First-principles data

cubic perovskite ScRh3B
functional: PBE
density of states within about 0.4 eV of the Fermi level: 0.534 states/eV per atom

Pt3CoSi4 [#36]
functional: PET-OMat-S (machine-learned potential)
bulk modulus: 178 GPa

PbGeO3 [C2/m]
functional: HSE06@PBE
calculated smallest direct gap: 2.325 eV

Fe2Se3O9 [#176], neutral vacant Fe site, 28 atoms per supercell
functional: HSE06
remark: not the ground state; doubtful
calculated widest gap near the Fermi level: 1.189 eV

ZrVSi2 [#31], (100) slab, t_film = 7.3 Å
functional: LDA
mean distance to the nearest neighbour: 2.444 Å
distance between the film's outermost nuclei: 5.727 Å
shortest distance between two atoms: 2.345 Å

LaYNb2O8 [#5], Mo-on-Nb substitution (site 1 of 2), 1/4 substitution
functional: HSE06@PBE
calculated widest gap near the Fermi level: 2.804 eV
calculated gap between filled and empty levels: 1.659 eV
net spin moment of the cell: 1 μB
largest spin moment on one atom: 0.724 μB

strontium aluminum tantalate (Sr2AlTaO6) [#12]
functional: PBE
calculated widest gap near the Fermi level: 3.669 eV
calculated gap between filled and empty levels: 3.669 eV

In2Sb2Se3Te3 [Imm2]
functional: PBEsol
lattice constant a: 4.207 Å
lattice constant b: 5.938 Å
lattice constant c: 21.95 Å
density: 6.620 g/cm³
mean distance to the nearest neighbour: 2.908 Å
mean distance from Sb to its 6 nearest neighbours: 3.006 Å

Be3ZnS2Te2 [R3m], (11-20) surface, 3.8 Å film
functional: PBE
mean distance to the nearest neighbour: 2.173 Å
distance between the film's outermost nuclei: 2.555 Å
shortest distance between two atoms: 2.003 Å

ordered NiGe0.5Si0.5 [#11], (010) slab, t_film = 6.8 Å
functional: PBE
surface energy: 1.59 J/m2

D03 Fe3Ga, (110) slab, t_film = 4.0 Å
functional: PBEsol
mean distance to the nearest neighbour: 2.408 Å
distance between the film's outermost nuclei: 2.725 Å
shortest distance between two atoms: 2.373 Å

CrMnTe2 [P-3m1], (11-20) surface, 4.2 Å film
functional: PBE
density of states within about 0.2 eV of the Fermi level: 0.897 states/eV per atom
spin polarisation near the Fermi level: 19.79 %
largest spin moment on one atom: 3.987 μB

TiSi5C6 [#156], B-on-C substitution (site 1 of 6), dopant: B, 5.56%
functional: PBE
lattice constant a: 3.137 Å
lattice constant c: 15.62 Å
mean distance from the doped site to its 4 nearest neighbours: 2.052 Å
change in volume per atom: 0.827 %

Cu, (111) film, about 10 Å thick, with Au for the outermost Cu
functional: PBE
remark: doubtful
work function: 4.89 eV

ordered Ga0.75Al0.25P0.875As0.125 [#156], neutral vacant Ga site (site 5 of 6), relative to the pure elements, supercell of 48 atoms
functional: PBEsol
formation energy: 4.01 eV

mercury (Hg) [#194], (11-20) slab, t_film = 6.5 Å
functional: r²SCAN+D3(BJ)-ATM
surface energy: 0.32 J/m2

LiZn [#221]
functional: PBEsol
formation energy: -0.11 eV/atom

silicon disulfide (SiS2) [#154]
functional: PET-OMAD-S+D3(BJ) (machine-learned potential)
volume: 19.9 Å³/atom
experiment: SiS2 (I-42d): volume = 21.34 Å³/atom (diffraction)

silver carbonate (Ag2CO3) [#11], (001) slab, t_film = 5.0 Å
functional: HSE06@PBE
calculated band gap: 2.90 eV
experiment: bulk Ag2CO3 (monoclinic, P21/m): band gap = 2.5 eV

Al2B2P3Sb [P1]
functional: PBEsol
density of states within about 0.4 eV of the Fermi level: 0.181 states/eV per atom

GeSi5 [#119]
functional: HSE06@PBE
calculated smallest direct gap: 1.189 eV

ordered WGe0.5Si1.5 [#38], (010) slab, t_film = 9.1 Å
functional: PBEsol
mean distance to the nearest neighbour: 2.529 Å
distance between the film's outermost nuclei: 7.367 Å
shortest distance between two atoms: 2.491 Å

GaAl5P3As3 [#1], Se-on-As substitution (site 2 of 3), 1/6 substitution
functional: PBE
lattice constant a: 3.973 Å
lattice constant b: 6.917 Å
lattice constant c: 10.46 Å
mean distance from the doped site to its 4 nearest neighbours: 2.570 Å
change in volume per atom: 0.263 %

ScSb3Se2Te4, neutral Se-on-Sb antisite (site 1 of 3) in a sheet, 20 atoms per supercell
functional: PBEsol
calculated widest gap near the Fermi level: 0.499 eV
calculated gap between filled and empty levels: 0.000 eV